First-principles data

PET-MAD-S 1.6 (machine-learned potential) predicts that rock salt magnesia has a volume per atom of 9.3 Å^3/atom. Experimentally, it has a volume of 9.33 Å³/atom (diffraction).

LAK gives IrCo3 intermetallic [R-3m] an average DOS within approximately ±0.2 eV of the Fermi level of 0.732 states/eV per atom, an average electron speed at the Fermi level of 4.534 10⁵ m/s, a degree of spin polarisation around E_F of -66.82 % and a highest spin magnetic moment among all atomic sites of 2.050 μB.

MACE-MPA-0 (machine-learned potential) predicts that sodium lanthanum hafnium selenide (NaLaHf2Se6) [Amm2] has an E_form of -1.31 eV per atom.

PET-MAD-S 1.6 (machine-learned potential) gives BST50 [Amm2] ((001) plane strained biaxially by +1.5%) a ΔE vs. the undeformed cell of 5.112 meV per atom and a mean in-plane normal stress in the tension-positive convention of 4.313 GPa.

PBE predicts that LiBiO3 [R-3c] (+1% biaxial strain in the (0001) plane) has a computed min. direct gap of 0.585 eV. Experiment gives unstrained LiBiO3 (Pccn) an optical gap of 1.8 eV (diffuse reflectance).

MACE-MPA-0 (machine-learned potential) predicts that Y4Pd4AlBi [P4/m] (remark: without LO-TO splitting) has a highest Γ-point phonon frequency of 184 cm^-1.

PET-MAD-S 1.6 (machine-learned potential) gives Au2InScF6 [Fm-3m] (remark: without LO-TO splitting) a highest Γ-point phonon frequency of 471 cm^-1.

r2SCAN gives AuAl [R-3m] a K_0 of 114 GPa.

r2SCAN gives ordered Hf0.5Zr0.5 [P-6m2] ((0001) plane strained biaxially by -4.5%) an average DOS within approximately ±0.2 eV of the Fermi level of 0.838 states/eV per atom, an average electron speed at the Fermi level of 3.378 10⁵ m/s, a ΔE vs. the undeformed cell of 61.83 meV per atom and a mean in-plane normal stress in the tension-positive convention of -9.551 GPa.

PBEsol gives cesium mercury titanium fluoride (Cs2HgTiF6) [Fm-3m] (at 3 GPa) an a-axis length of 9.215 Å, a crystallographic density D_x of 5.332 g/cm3 and a ⟨d_NN⟩ of 2.237 Å.

PET-MAD-S 1.6 (machine-learned potential) predicts that ordered W0.5Mo0.5O3 [P4mm] ((001) plane strained biaxially by +0.75%) has a ΔE vs. the undeformed cell of 1.796 meV per atom and a mean in-plane normal stress in the tension-positive convention of 2.732 GPa.

RPBE gives ordered Ge0.25Si0.75O2 [C2] ([010] axis strained uniaxially by -1.5%) a hole effective mass (harmonic mean over directions) of 2.455 m_e, a ΔE vs. the undeformed cell of 0.734 meV per atom and a uniaxial stress (tension positive) of -0.749 GPa.

LDA predicts that rhombohedral molybdenum disulphide ((0001) plane strained biaxially by +1.5%) (remark: without LO-TO splitting) has a highest Γ-point phonon frequency of 463 cm^-1. Experiment gives unstrained MoS2 (P63/mmc) a highest zone-centre phonon of 470 cm⁻¹ (300 K, infrared reflectivity).

PBEsol predicts that tantalum tungsten molybdenum nitride (TaWMo2N2) [P21/m] has a volume per atom of 12.0 Å^3/atom.

LDA gives ordered GeS0.25Se0.75 [P21] (uniaxial [010] strain of +2.4%, laterally clamped) a computed band gap of 0.90 eV. Experimentally, GeS0.25Se0.75 (alloy, Pnma) has a band gap of 1.27 eV (nanostructure, diffuse reflectance).

PBE gives cubic LaAlO3 [Pm-3m] (on the lattice of YAlO3) a VRH shear modulus G of 163.8 GPa, an isotropic Young's modulus in the Voigt–Reuss–Hill (VRH) scheme of 407.7 GPa, an elastic modulus C11 of 453.2 GPa, an elastic modulus C12 of 172.3 GPa and an elastic modulus C44 of 181.5 GPa.

r2SCAN gives LiFeNb2O6 [Pmm2] (at 8 GPa) an average DOS within approximately ±0.2 eV of the Fermi level of 0.200 states/eV per atom, a degree of spin polarisation around E_F of -71.22 % and a highest spin magnetic moment among all atomic sites of 3.383 μB.

EAM (force field) predicts that Co3Pd2 intermetallic [C2/m] has a volume per atom of 12.8 Å^3/atom.

r2SCAN gives ThCoPb intermetallic [P-62m] a volume per atom of 21.9 Å^3/atom.

HSE06 gives a 2D form of WSSe (isotropic in-plane strain of -0.75%) (remark: doubtful) an E_vac − E_CBM of 3.78 eV.

PBE predicts that a 2D form of Ga2SeTe2 (in the Sc2SeTe2 lattice) has an average DOS within approximately ±0.2 eV of the Fermi level of 0.486 states/eV per atom.

PBE gives ordered Si0.5Sn0.5 [Cm] ([010] axis strained uniaxially by -0.75%) a volume per atom of 27.4 Å^3/atom.

PBEsol predicts that Ta4Co7Cu intermetallic [C2/m] has an average DOS within approximately ±0.4 eV of the Fermi level of 1.337 states/eV per atom.

MACE-MPA-0 (machine-learned potential) predicts that Sn2GeSiO8 [I-4] has a VRH shear modulus G of 48.82 GPa, an isotropic Young's modulus in the Voigt–Reuss–Hill (VRH) scheme of 135.0 GPa, an elastic modulus C11 of 358.8 GPa, an elastic modulus C12 of 202.7 GPa, an elastic modulus C13 of 131.9 GPa and an elastic modulus C33 of 196.9 GPa.